Simulation summary

compound & symmetry & method & remark & result & experimental value \\
\hline
BaHo$_2$O$_5$Zn & Pnma, #62 & RPBE & - & formation energy -2.70 eV/atom & - \\
chalcopyrite ZnSiAs2 & I-42d & r2SCAN+D3 & of the electrons alone, at long wavelengths & optical refractive index 3.30; optical anisotropy Δn 0.0316 & refractive index = 3.1 (experimental value quoted from a compilation) \\
Tl2CeP2S7 & P21/c & PBE0 & - & formation energy -0.91 eV/atom & - \\
grossite calcium dialuminate & - & rVV10 & - & volume 12.8 Å3/atom & volume = 12.42 Å³/atom (295 K, diffraction) \\
L12 Cu3Au & Pm-3m & vdW-DF3-opt2 & - & formation energy -0.04 eV/atom & formation enthalpy = -29 kJ/mol (320 K) \\
monoclinic CaO$_6$Sr$_2$W & - & r2SCAN+rVV10 & - & volume 13.7 Å3/atom & volume = 13.84 Å³/atom (293 K, diffraction) \\
RbInS2 & C2/c & r2SCANh & - & volume 30.0 Å3/atom & volume = 29.33 Å³/atom (diffraction) \\
Mg2GeSe4 & Pnma & HSE06+D3 & - & formation energy -0.99 eV/atom & - \\